First-principles data

When MoCu [No. 194] is calculated with PET-MAD-S 1.6 (machine-learned potential), the volume per atom is 15.0 Å3/atom.
We ran DFT-r2SCAN on fluorite-type SnO2 [Fm-3m] and found that its volume per atom is 10.8 Å3/atom. In the lab, SnO2 (P42/mnm) shows a volume of 11.91 Å³/atom (diffraction).
When HfZr2TiO8 [I-42m] (+2% biaxial strain in the (001) plane) is calculated with GW (G0W0 from r2SCAN), the calculated energy gap is 5.35 eV.
When MgMn4Sn [No. 216] is calculated with PBEsol+DMFT, the largest long-lived d-shell local moment in the paramagnetic state is 1.274 μB, the maximum instantaneous local moment of a d shell is 2.354 μB and the effective mass enhancement is 2.874.
We ran DFT-HSE06 on rhombohedral bismuth iron oxide [No. 161] and found that its lattice parameter along the a axis is 5.577 Å, its unit cell dimension c is 13.98 Å, its ρ_calc is 8.276 g/cm3, its mean nearest-neighbour distance is 2.002 Å, its minimum distance from O to its nearest neighbors is 1.944 Å and its longest O–neighbour distance in the first coordination sphere is 2.552 Å. In the lab, BiFeO3 (R3c) shows a = 5.579, c = 13.872 Å (rhombohedral, ceramic, traces of Bi2Fe4O9, XRD Rietveld refinement) and a density of 8.33 g/cm³ (rhombohedral R3c, powder, X-ray density, XRD Rietveld).
When ZrVS3Se [No. 156] is calculated with DFT-HSE06, the net spin moment is 0.17 μ_B/atom.
We ran DFT-PBEsol on magnesium selenide (MgSe) [No. 160] (+1% uniaxial strain parallel to [1-100]) and found that its energy difference ΔE with respect to the unstrained lattice is 0.339 meV/atom and its σ_uniaxial (tensile > 0) is 0.420 GPa.
We ran DFT-PBEsol on CuAu-ordered copper indium disulfide [No. 115] (+1% biaxial strain in (001), no Poisson relaxation) (remark: without LO-TO splitting) and found that its highest phonon wavenumber at q = 0 (without LO–TO splitting) is 294 cm-1. When unstrained CuInS2 (I-42d) is measured, the highest zone-centre phonon is 328 cm⁻¹ (infrared spectroscopy).
We ran MACE-MPA-0 (machine-learned potential) on Nb2Ni3Co [No. 166] and found that its heat of formation is -0.18 eV atom⁻¹.
We ran DFT-PBEsol on K2BaSrI6 [No. 146] ((0001) biaxial strain, ε = -1.5%) and found that its calculated lowest direct bandgap is 4.157 eV.
We ran DFT (LDA) on ZrSnS3Se [C2/m] (remark: doubtful: it includes the strain energy of another functional's geometry) and found that its heat of formation is -0.94 eV atom⁻¹.
When Cd4S3Te [P-4m2] is calculated with PET-OMat-S (machine-learned potential), the Voigt–Reuss–Hill shear modulus is 15.74 GPa, the Hill Young's modulus EH is 42.54 GPa, the single-crystal elastic constant C11 is 76.01 GPa, the single-crystal elastic constant C12 is 27.15 GPa, the single-crystal elastic constant C13 is 41.02 GPa and the single-crystal elastic constant C33 is 59.20 GPa.
We ran PET-MAD-S 1.6 (machine-learned potential) on TaWGeSi3 [No. 99] and found that its heat of formation is -0.24 eV atom⁻¹.
When MgCdHgZnSe4 [Pm] is calculated with DFT-HSE06, the calculated lowest direct bandgap is 1.575 eV.
When GeHfO3 [No. 11] is calculated with DFT-HSE06, the calculated energy gap is 3.51 eV.
We ran DFT-PBEsol on Be2Zn4S2TeSe3 [C2] and found that its longitudinal wave velocity of the polycrystalline aggregate is 4.890 km/s, its polycrystalline shear wave velocity is 2.655 km/s and its Debye temperature ΘD from the average sound velocity is 323.8 K.